Na5Mn2AlF12 in P2_1/c | a learned potential, harmonic, on a structure that the potential relaxed and DFT didn't | minimum optical mode frequency at Γ from a machine-learning force field (MLFF, imaginary modes negative) 54 1/cm | maximum phonon frequency at Γ from a machine-learned interatomic potential (no NAC) 639 1/cm | lowest cell-doubling zone-boundary phonon frequency (MLIP, imaginary modes shown as negative) 42 1/cm | highest phonon frequency from a machine-learned interatomic potential 664 1/cm | MLIP ratio of the top to the bottom of the first phonon gap (1 if gapless) 1.08 | vibrational zero-point energy calculated with a machine learning force field 48.6 meV atom⁻¹
Ba2Gd2Cu2Ti2O11 in Pmc21 | a learned potential, harmonic, on a structure that the potential relaxed and DFT didn't | minimum optical mode frequency at Γ from a machine-learning force field (MLFF, imaginary modes negative) 59 1/cm | maximum phonon frequency at Γ from a machine-learned interatomic potential (no NAC) 791 1/cm | lowest cell-doubling zone-boundary phonon frequency (MLIP, imaginary modes shown as negative) 31 1/cm | most negative phonon frequency (MLIP, 0 if no imaginary modes) 0 1/cm | highest phonon frequency from a machine-learned interatomic potential 804 1/cm | mean phonon frequency ⟨ω⟩ (MLIP) 318 1/cm
YCrTeO6 in P312 | a learned potential, harmonic, on a structure that the potential relaxed and DFT didn't | minimum optical mode frequency at Γ from a machine-learning force field (MLFF, imaginary modes negative) 174 1/cm | maximum phonon frequency at Γ from a machine-learned interatomic potential (no NAC) 740 1/cm | lowest cell-doubling zone-boundary phonon frequency (MLIP, imaginary modes shown as negative) 72 1/cm | most negative phonon frequency (MLIP, 0 if no imaginary modes) 0 1/cm | highest phonon frequency from a machine-learned interatomic potential 774 1/cm | mean phonon frequency ⟨ω⟩ (MLIP) 412 1/cm
LaTiTaO6 in P312 | a learned potential, harmonic, on a structure that the potential relaxed and DFT didn't | minimum optical mode frequency at Γ from a machine-learning force field (MLFF, imaginary modes negative) -32 1/cm | maximum phonon frequency at Γ from a machine-learned interatomic potential (no NAC) 767 1/cm | lowest cell-doubling zone-boundary phonon frequency (MLIP, imaginary modes shown as negative) -11 1/cm | most negative phonon frequency (MLIP, 0 if no imaginary modes) -32 1/cm | highest phonon frequency from a machine-learned interatomic potential 780 1/cm
silver in Pmna | a learned potential, harmonic, on a structure that the potential relaxed and DFT didn't | minimum optical mode frequency at Γ from a machine-learning force field (MLFF, imaginary modes negative) -11 1/cm | maximum phonon frequency at Γ from a machine-learned interatomic potential (no NAC) 187 1/cm | lowest cell-doubling zone-boundary phonon frequency (MLIP, imaginary modes shown as negative) -5 1/cm | most negative phonon frequency (MLIP, 0 if no imaginary modes) -11 1/cm | highest phonon frequency from a machine-learned interatomic potential 194 1/cm
nitrogen trifluoride in P-3 | a learned potential, harmonic, on a structure that the potential relaxed and DFT didn't | minimum optical mode frequency at Γ from a machine-learning force field (MLFF, imaginary modes negative) 27 1/cm | maximum phonon frequency at Γ from a machine-learned interatomic potential (no NAC) 1053 1/cm | lowest cell-doubling zone-boundary phonon frequency (MLIP, imaginary modes shown as negative) -37 1/cm | most negative phonon frequency (MLIP, 0 if no imaginary modes) -37 1/cm | highest phonon frequency from a machine-learned interatomic potential 1060 1/cm
ZrO in C2/m | a learned potential, harmonic, on a structure that the potential relaxed and DFT didn't | minimum optical mode frequency at Γ from a machine-learning force field (MLFF, imaginary modes negative) 132 1/cm | maximum phonon frequency at Γ from a machine-learned interatomic potential (no NAC) 540 1/cm | lowest cell-doubling zone-boundary phonon frequency (MLIP, imaginary modes shown as negative) 73 1/cm | most negative phonon frequency (MLIP, 0 if no imaginary modes) 0 1/cm | highest phonon frequency from a machine-learned interatomic potential 544 1/cm | mean phonon frequency ⟨ω⟩ (MLIP) 305 1/cm
HfTa2ReOsB2 in Amm2 | a learned potential, harmonic, on a structure that the potential relaxed and DFT didn't | minimum optical mode frequency at Γ from a machine-learning force field (MLFF, imaginary modes negative) 108 1/cm | maximum phonon frequency at Γ from a machine-learned interatomic potential (no NAC) 649 1/cm | lowest cell-doubling zone-boundary phonon frequency (MLIP, imaginary modes shown as negative) 58 1/cm | most negative phonon frequency (MLIP, 0 if no imaginary modes) 0 1/cm | highest phonon frequency from a machine-learned interatomic potential 684 1/cm | mean phonon frequency ⟨ω⟩ (MLIP) 280 1/cm
NiTaNbO6 in P-42_1m | a learned potential, harmonic, on a structure that the potential relaxed and DFT didn't | minimum optical mode frequency at Γ from a machine-learning force field (MLFF, imaginary modes negative) -77 1/cm | maximum phonon frequency at Γ from a machine-learned interatomic potential (no NAC) 891 1/cm | lowest cell-doubling zone-boundary phonon frequency (MLIP, imaginary modes shown as negative) -78 1/cm | most negative phonon frequency (MLIP, 0 if no imaginary modes) -78 1/cm | highest phonon frequency from a machine-learned interatomic potential 895 1/cm
PbReO4F in P-1 | a learned potential, harmonic, on a structure that the potential relaxed and DFT didn't | minimum optical mode frequency at Γ from a machine-learning force field (MLFF, imaginary modes negative) 25 1/cm | maximum phonon frequency at Γ from a machine-learned interatomic potential (no NAC) 1020 1/cm | lowest cell-doubling zone-boundary phonon frequency (MLIP, imaginary modes shown as negative) 7 1/cm | most negative phonon frequency (MLIP, 0 if no imaginary modes) 0 1/cm | highest phonon frequency from a machine-learned interatomic potential 1021 1/cm | mean phonon frequency ⟨ω⟩ (MLIP) 326 1/cm
gallium in R-3c | a learned potential, harmonic, on a structure that the potential relaxed and DFT didn't | minimum optical mode frequency at Γ from a machine-learning force field (MLFF, imaginary modes negative) 37 1/cm | maximum phonon frequency at Γ from a machine-learned interatomic potential (no NAC) 194 1/cm | lowest cell-doubling zone-boundary phonon frequency (MLIP, imaginary modes shown as negative) -25 1/cm | most negative phonon frequency (MLIP, 0 if no imaginary modes) -25 1/cm | highest phonon frequency from a machine-learned interatomic potential 194 1/cm [experiment: Ga (Cmce): highest zone-centre phonon 246 cm⁻¹ (Raman scattering)]
La5Bi3Al8O24 in R3 | a learned potential, harmonic, on a structure that the potential relaxed and DFT didn't | minimum optical mode frequency at Γ from a machine-learning force field (MLFF, imaginary modes negative) 39 1/cm | maximum phonon frequency at Γ from a machine-learned interatomic potential (no NAC) 777 1/cm | lowest cell-doubling zone-boundary phonon frequency (MLIP, imaginary modes shown as negative) 45 1/cm | most negative phonon frequency (MLIP, 0 if no imaginary modes) 0 1/cm | highest phonon frequency from a machine-learned interatomic potential 779 1/cm | mean phonon frequency ⟨ω⟩ (MLIP) 377 1/cm
HfGeMoN4 in P4_122 | a learned potential, harmonic, on a structure that the potential relaxed and DFT didn't | minimum optical mode frequency at Γ from a machine-learning force field (MLFF, imaginary modes negative) -200 1/cm | maximum phonon frequency at Γ from a machine-learned interatomic potential (no NAC) 815 1/cm | lowest cell-doubling zone-boundary phonon frequency (MLIP, imaginary modes shown as negative) -197 1/cm | most negative phonon frequency (MLIP, 0 if no imaginary modes) -200 1/cm | highest phonon frequency from a machine-learned interatomic potential 815 1/cm
LaGaN2 in I-42d | a learned potential, harmonic, on a structure that the potential relaxed and DFT didn't | minimum optical mode frequency at Γ from a machine-learning force field (MLFF, imaginary modes negative) 134 1/cm | maximum phonon frequency at Γ from a machine-learned interatomic potential (no NAC) 648 1/cm | lowest cell-doubling zone-boundary phonon frequency (MLIP, imaginary modes shown as negative) -74 1/cm | most negative phonon frequency (MLIP, 0 if no imaginary modes) -74 1/cm | highest phonon frequency from a machine-learned interatomic potential 676 1/cm
NaSr2GdFe4Ti8O24 in Pmm2 | a learned potential, harmonic, on a structure that the potential relaxed and DFT didn't | minimum optical mode frequency at Γ from a machine-learning force field (MLFF, imaginary modes negative) 25 1/cm | maximum phonon frequency at Γ from a machine-learned interatomic potential (no NAC) 802 1/cm | lowest cell-doubling zone-boundary phonon frequency (MLIP, imaginary modes shown as negative) 21 1/cm | most negative phonon frequency (MLIP, 0 if no imaginary modes) 0 1/cm | highest phonon frequency from a machine-learned interatomic potential 824 1/cm | mean phonon frequency ⟨ω⟩ (MLIP) 350 1/cm
Ca5Pb3Zr8O24 in Pmc2_1, element: Pb | a learned potential, harmonic, on a structure that the potential relaxed and DFT didn't | minimum optical mode frequency at Γ from a machine-learning force field (MLFF, imaginary modes negative) 32 1/cm | maximum phonon frequency at Γ from a machine-learned interatomic potential (no NAC) 799 1/cm | lowest cell-doubling zone-boundary phonon frequency (MLIP, imaginary modes shown as negative) 19 1/cm | most negative phonon frequency (MLIP, 0 if no imaginary modes) 0 1/cm | highest phonon frequency from a machine-learned interatomic potential 821 1/cm | mean phonon frequency ⟨ω⟩ (MLIP) 314 1/cm